First-principles data

EuB2O3F2 [Pmn2_1] | r²SCAN | average volume per atom 9.8 Å³/atom
chalcopyrite TlAgSe2 [I-42d] | r²SCAN+rVV10 | average volume per atom 28.7 Å³/atom; vs experiment: TlAgSe2 (P-31m): volume 28.01 Å³/atom (diffraction)
Mn2CrC [Pnma] | GGA-PBE | average volume per atom 9.3 Å³/atom
Zn8MgP6 [C2/m], spin polarization neglected | r²SCAN | average volume per atom 17.4 Å³/atom
Ba3AlSe4F [I4/mcm] | GGA-PBE | average volume per atom 28.9 Å³/atom
NiY2KO5 [Pnma] | r²SCAN+U | average volume per atom 13.2 Å³/atom
LuCN2F [Pmmm] | r²SCAN | average volume per atom 16.2 Å³/atom
YZnInTe3 [Cmcm] | r²SCAN+rVV10 | average volume per atom 30.8 Å³/atom
Tl2Ho4O9 [C2/m] | r²SCAN | average volume per atom 13.6 Å³/atom
Zn2IrCa [Cmcm] | r²SCAN | average volume per atom 18.9 Å³/atom
WFe4CoAl4 [P4/mmm] | r²SCAN | average volume per atom 11.7 Å³/atom
LaMgAs2 [P4/nmm], no spin | r²SCAN | average volume per atom 24.0 Å³/atom
Mn2CrRb3P3 [C2/m] | r²SCAN+rVV10 | average volume per atom 24.0 Å³/atom
Pd4Ag3O12 [Immm] | GGA-PBEsol | average volume per atom 11.9 Å³/atom
RhNbO4 [I41md] | GGA-PBE | average volume per atom 11.4 Å³/atom
BiRbS2 [P6_3/mmc] | r²SCAN | average volume per atom 29.1 Å³/atom